DFT results

Ba2SrTi3O9 in Cm, -1% biaxial strain in the (001) plane by DFT-PBE → strain energy per atom 2.457 meV atom⁻¹, half-trace of the in-plane stress tensor (compression negative) -2.811 GPa
Sc4Te2Se in R-3m, -2% biaxial strain in the (0001) plane by PET-OMAD-S (machine-learned potential) → strain energy per atom 5.887 meV atom⁻¹, half-trace of the in-plane stress tensor (compression negative) -2.098 GPa
AlB2N3 in Cm, +2% uniaxial strain along [001] by PET-OMAD-S (machine-learned potential) → mean atomic volume 8.7 Å^3/atom
FePt2Ni in Cmmm, -1% biaxial strain in the (001) plane by DFT-PBEsol → lattice constant a 5.347 Å, b lattice parameter 7.104 Å, cell parameter along the c axis 2.721 Å, density 16.21 g/cc, ⟨d_NN⟩ 2.606 Å, minimum first-shell coordination distance d_min of Fe 2.606 Å [experiment: unstrained FePt2Ni (ferronickelplatinum, P4/mmm): density 15.39 g/cm³]
tetragonal ScInN2 in P4/mmm, #123 by PET-OMat-S (machine-learned potential) → G_H 110.9 GPa, VRH-averaged elastic modulus E 275.2 GPa, elastic constant C11 356.6 GPa, elastic constant C12 66.96 GPa, elastic constant C13 119.2 GPa, elastic constant C33 270.9 GPa
tetragonal Co4Hf4Ge7 in I4/mmm, #139 by DFT-PBE → mean atomic volume 15.1 Å^3/atom
orthorhombic CuAlNBr in I2_12_12_1, #24, -1.6% biaxial strain in the (001) plane by PET-MAD-S 1.6 (machine-learned potential) → strain energy per atom 5.436 meV atom⁻¹, half-trace of the in-plane stress tensor (compression negative) -3.422 GPa
ilmenite TiFeO3 in R-3, +2.25% shear strain between [1-100] and [0001] by DFT-PBE → density of states N(E) averaged over approximately E_F ± 0.2 eV 0.379 states/eV per atom, near-E_F spin polarization -100 %, maximum local spin moment 3.611 μ_B [experiment: unstrained TiFeO3 (ilmenite, R-3): ordered moment 4 μB (for Fe)]
tetragonal Ce3HfO8 in P4/mmm, #123 by LAK (remark: doubtful) → m_e* 7.13 m₀
ε-FeSi in P213, +2% biaxial strain in the (111) plane by DFT-PBEsol → lattice constant a 4.466 Å, density 6.262 g/cc, ⟨d_NN⟩ 2.286 Å, minimum first-shell coordination distance d_min of Fe 2.253 Å, longest Fe bond length in the first coordination shell 2.771 Å, out-of-plane strain ε_⊥ for the (111) orientation -1.085 % [experiment: unstrained FeSi (P213): density 6.162 g/cm³ (X-ray); unstrained FeSi (cubic, P213): a = 4.49 Å]
monoclinic WMo4S10 in Cm, #8 by PET-OMat-S+D3(BJ) (machine-learned potential) (remark: without LO-TO splitting) → highest phonon wavenumber at q = 0 (without LO–TO splitting) 450 cm⁻¹
orthorhombic FeNi3 in Cmmm, #65 by MACE-MPA-0 (machine-learned potential) → mean atomic volume 11.2 Å^3/atom [experiment: FeNi3 (Pm-3m): volume 11.14 Å³/atom (diffraction)]
W2Se3S, free-standing 2D crystal, +2% uniaxial strain along a shortest lattice vector by HSE06@PBE → theoretical direct gap E_g,dir 1.973 eV
Ruddlesden-Popper Sr2HfO4 in I4/mmm, #139 by DFT-PBE → mean atomic volume 15.5 Å^3/atom
cubic Li3Pb in Fm-3m, #225 by DFT-PBE → mean atomic volume 18.8 Å^3/atom [experiment: volume 18.69 Å³/atom (diffraction)]
tetragonal MnFePt6 in P4/mmm, #123 by PET-OMat-S (machine-learned potential) → E_form -0.29 eV per atom